Simulation summary

| Compound | Symmetry | System | Theory | Remark | Result | experiment |
|---|---|---|---|---|---|---|
| trisodium vanadate | #121 | - | r²SCAN | - | average volume per atom 13.7 Å3/atom | - |
| Zn₂Cu₅Lu₂S₈ | #6 | - | GGA-PBEsol | - | formation energy from the elements -0.89 eV atom⁻¹ | - |
| NaPdH | I4/mmm | - | r²SCAN | - | magnetic moment 0.00 μB per atom | - |
| RhTeI | P3m1 | - | vdW-DF-cx | - | energy barrier for interlayer sliding 1.36 meV Å⁻²; energy barrier for interlayer sliding at the more resistant gap if two exist 3.37 meV Å⁻² | - |
| hexagonal gallium(II) telluride | #194 | - | r2SCAN+rVV10 | - | average volume per atom 30.4 Å3/atom | GaTe (C2/m): volume 29.94 Å³/atom (diffraction) |
| PtBe2 | Fd-3m | - | GGA-PBE | - | average volume per atom 10.3 Å3/atom | - |
| scandium oxide fluoride | #29 | - | evGW0 | - | calculated energy band gap 7.95 eV | - |
| L12 SnPt₃ | #221 | (221) surface | r2SCAN+rVV10 | - | γ_surf 1.90 J/m² | - |
| iron(III) arsenate | #20 | - | two-component LDA | - | positron bulk lifetime τ_b 247 ps | - |
| K2NiF4-type Cs2CdCl4 | I4/mmm | S on Cl's site | r²SCAN | - | emission FWHM at room temperature 0.50 eV; HR factor of the defect 44.3 | - |
| SrTaAsS | P63mc | - | r²SCAN | - | bulk modulus K 97 GPa | - |
| K2NiF4-type NiRb₂F₄ | - | - | r²SCAN | - | maximum local magnetic moment 1.69 μB; μ_0M 0.00 T; energy of the lowest non-ferromagnetic order relative to the ferromagnetic state -70 meV per magnetic atom | - |
| Sn₅Ir₆SiB | #189 | - | r²SCAN | - | formation energy from the elements -0.26 eV atom⁻¹ | - |
| PaN₂ | #225 | - | r2SCAN+rVV10 | - | mass density 10.86 g/cm^3; decomposition energy (negative if stable) 277 meV atom⁻¹; energy of cohesion 6.97 eV atom⁻¹; density of states at the Fermi level 0.70 per eV per atom | - |
| Cd₂Pd₁₁Ba₄H₂ | #12 | - | GGA-PBEsol | - | magnetic moment 0.00 μB per atom | - |
| RuPrSi | #129 | - | r²SCAN | 4f levels left out | calculated energy band gap 0.00 eV | - |
| YF3 | P63/m | - | PBEsol, at the ground state's structure | - | estimated E_C − E_5d(Ce³⁺) 0.89 eV | - |
| K₂H₂TeO₅ | #12 | - | r²SCAN | - | mass density 3.33 g/cm^3; energy of cohesion 3.66 eV atom⁻¹ | - |
| lithium permanganate | #63 | - | r2SCAN+rVV10 | - | mass density 3.04 g/cm^3; decomposition energy (negative if stable) 151 meV atom⁻¹; energy of cohesion 4.28 eV atom⁻¹ | - |
| CdHg₂F₆ | #139 | - | r²SCAN | - | high-frequency dielectric constant ε_∞ (r2SCAN) 3.12 | - |
| BaSi₂P₂ON₆ | #31 | - | r²SCAN | - | mass density 4.04 g/cm^3; decomposition energy (negative if stable) 38 meV atom⁻¹; energy of cohesion 5.48 eV atom⁻¹ | - |
| hydrogen-terminated (111) diamond surface strained by −1% | - | - | GGA-PBEsol | - | ΔE_graft 0.000 eV per site | - |
| L21 InCu₂Lu | - | - | r²SCAN | - | magnetic moment 0.00 μB per atom | - |
| LaCo2As2 | I4/mmm | (103) surface | PET-MAD, on a structure that it relaxed and DFT didn't | - | ΔE_ads of C* (MLFF energy, MLFF-optimised geometry) 4.12 eV; MLIP adsorption energy of CH₃ (MLIP-relaxed structure) 0.92 eV; carbon adsorption energy minus CH₃ adsorption energy, relaxed and evaluated with a machine-learning interatomic potential 3.19 eV | - |
| Si: the Si(001) surface with 3 Cl added and 2 Si removed, structure 942c84 | - | - | r²SCAN | - | energy change from the start -0.18 eV | - |
| LaBaF₅ | #166 | - | r²SCAN | - | average volume per atom 16.2 Å3/atom | - |
| OV⁰ in 3C-SiC with back C at (+1.2, +0.6, +1)% strain | - | - | VASP (PBE, k-mesh) | - | zero-phonon line 0.9450 eV; Huang-Rhys coupling constant S 1.62; Stark difference dipole along z -0.378 D | - |
| RhThP | #109 | (112) surface | r²SCAN | on the Rh side of (112), nearest to Rh | r2SCAN energy of CH₄ fragments coadsorbed on neighboring sites -0.31 eV | - |
| VAg₃S₄ | #31 | - | DD-r2SCANH with spin-orbit coupling | - | calculated energy band gap 1.32 eV | - |
| Gd₂CeO₄Cl | #119 | - | r²SCAN | the magnetic order is undecided | magnetic moment 0.00 μB per atom | - |
| Sn₂GeS₆ | #162 | - | HSE | - | calculated E_g^dir 2.31 eV | - |
| calcium diamide | #141 | - | r²SCAN | - | mass density 1.75 g/cm^3; decomposition energy (negative if stable) -87 meV atom⁻¹; energy of cohesion 3.68 eV atom⁻¹ | density 1.73 g/cm³ |